Ga4NiPt2Y (space group R-3m, no. 166) | SevenNet-l3i5 (machine-learned potential) | polycrystalline shear modulus in the Voigt-Reuss-Hill approximation: 20.70 GPa | Young's modulus E in the Hill approximation: 58.74 GPa | C11: 169.3 GPa | C12: 121.9 GPa | C13: 96.32 GPa | C33: 136.1 GPa
Cu4TlRbCl4I2 (space group Pm, no. 6) | PET-MAD-S 1.6 (machine-learned potential) | bulk modulus B: 18 GPa
Ge2SeTe (space group Pmn2_1, no. 31), (010) plane strained biaxially by +1.2% | rev-vdW-DF2 | direction-averaged hole mass mh (harmonic mean): 0.272 mₑ | strain energy per atom: 1.878 meV/atom | mean in-plane stress (negative in compression): 0.979 GPa
HgCd3Se4 (space group Pmm2, no. 25) | HSE06 | theoretical density: 6.079 g/cm³ | average nearest-neighbor distance: 2.663 Å | lattice constant a: 4.355 Å | unit-cell edge length b: 8.703 Å | c-axis lattice parameter: 6.153 Å | ⟨d⟩ from the Se site to its 4 NNs: 2.665 Å
Sn2NbTaZrHf (space group Ama2, no. 40) | r²SCAN | theoretical electronic band gap: 0.00 eV
Ti6C5S (space group C2/m), at 9 GPa | LDA | DOS near EF (about ±0.4 eV): 0.302 states/eV per atom
B2NP (space group Pmn2_1, no. 31) | sX-LDA | V/N: 8.3 Å3/atom
AlGeP (space group P3m1, no. 156) | PET-OMat-S (machine-learned potential) | polycrystalline shear modulus in the Voigt-Reuss-Hill approximation: 46.25 GPa | Young's modulus E in the Hill approximation: 114.3 GPa | C11: 141.2 GPa | C12: 43.03 GPa | C13: 32.44 GPa | C33: 152.0 GPa
NaCsPo (space group P4/nmm, no. 129) | PET-MAD-S 1.6 (machine-learned potential) | bulk modulus B: 13 GPa
CrSe (space group P63/mmc) | PBEsol | DOS near EF (about ±0.2 eV): 0.760 states/eV per atom | spin polarisation near the Fermi level: 42.78 % | largest atomic spin magnetic moment: 3.158 μ_B | magnetocrystalline anisotropy energy (MAE, easy axis positive): -0.082 meV/atom | MCA energy density (+ easy axis, − easy plane): -0.767 MJ/m³ | element-resolved orbital moment for the most magnetic element: -0.006 μ_B [expt.: ordered moment 2.9 μB (powder, for Cr, in the basal plane, neutron diffraction)]
CrRuIr2 (space group P4/mmm) | PBEsol | V/N: 13.3 Å3/atom
TiTa2Si3C6 (space group P3m1, no. 156), (11-20)-plane biaxial strain: +3%, cell clamped out of plane | PET-OMat-S (machine-learned potential) | strain energy per atom: 29.59 meV/atom | mean in-plane stress (negative in compression): 12.16 GPa
Cd5ScLu4 (space group P4/mmm, no. 123) | r²SCAN | E_form: -0.34 eV per atom
Hg2Mg4STe5 (space group P3m1, no. 156), at 1 GPa | TM | theoretical electronic band gap: 0.00 eV
GeS2 (space group P63/mmc) | r²SCAN+D3(BJ) | V/N: 18.6 Å3/atom [expt.: GeS2 (I-42d): volume 22.88 Å³/atom (diffraction)]
NiAs-type TiTe (space group P6_3/mmc, no. 194) | LDA | DOS near EF (about ±0.2 eV): 0.754 states/eV per atom | average Fermi velocity: 2.075 10⁵ m/s